Computed values

WMo10 (C2/m) by GGA-PBEsol → average volume per atom 15.4 Å³ per atom
RhPd4Pt4 (Cm) by r²SCAN → average volume per atom 14.9 Å³ per atom
Zr2Ag2In3Sn (Fmmm) by HSE → average volume per atom 20.8 Å³ per atom
ZnCdHg2Te4 (P-42m) by GGA-PBEsol → average volume per atom 32.5 Å³ per atom
K2NiF4-type Sr2RuO4 by MACE-MPA-0 (machine-learned potential) → average volume per atom 14.1 Å³ per atom; vs experiment: volume = 13.60 Å³/atom (diffraction)
BaSr2SnO (P4/mmm) by AM05 → average volume per atom 28.6 Å³ per atom
MgCu6Al (Amm2) by r²SCAN → average volume per atom 12.5 Å³ per atom
Pb2TeSe (Pmma) by r²SCAN → average volume per atom 32.5 Å³ per atom
CsK5H4F2 (C2/m) by r²SCAN+D3(BJ)-ATM+SOC → average volume per atom 22.0 Å³ per atom
YTaN2 (P63/mmc) by r²SCAN → average volume per atom 12.1 Å³ per atom
Cs4PtO4 (C2/m) by r²SCAN → average volume per atom 24.3 Å³ per atom
U2W (I4/mmm) by GGA-PBEsol → average volume per atom 18.5 Å³ per atom
AcTlSe2 (R-3m) by MACE-MPA-0 (machine-learned potential) → average volume per atom 35.2 Å³ per atom
Zr6RuIn2 (P-62m) by GGA-PBEsol → average volume per atom 21.2 Å³ per atom
Ru2AlGa3 (C2) by PET-OMat-S+D3(BJ) (machine-learned potential) → average volume per atom 13.9 Å³ per atom
Sn4C2AsSe (Amm2) by r²SCAN → average volume per atom 18.8 Å³ per atom
ZrAg2Si2 (Fmmm) by PET-OMAD-S (machine-learned potential) → average volume per atom 16.6 Å³ per atom
RbCl2 (P-1) by PET-MAD-S 1.6 (machine-learned potential) → average volume per atom 35.9 Å³ per atom
HgZn2Te3 (Imm2) by HSE → average volume per atom 30.9 Å³ per atom
TaMnCo2 (Fm-3m) by MACE-MPA-0 (machine-learned potential) → average volume per atom 13.2 Å³ per atom
CsK4CuBi2 (R-3m) by GGA-PBEsol → average volume per atom 38.1 Å³ per atom
Nb2MnFe2Al (Cmcm) by r²SCAN → average volume per atom 13.9 Å³ per atom
MnFe8 (I4/mmm) by MEAM (force field) → average volume per atom 11.8 Å³ per atom
HfZr2Ir2Cu (C2/m) by r²SCAN → average volume per atom 17.5 Å³ per atom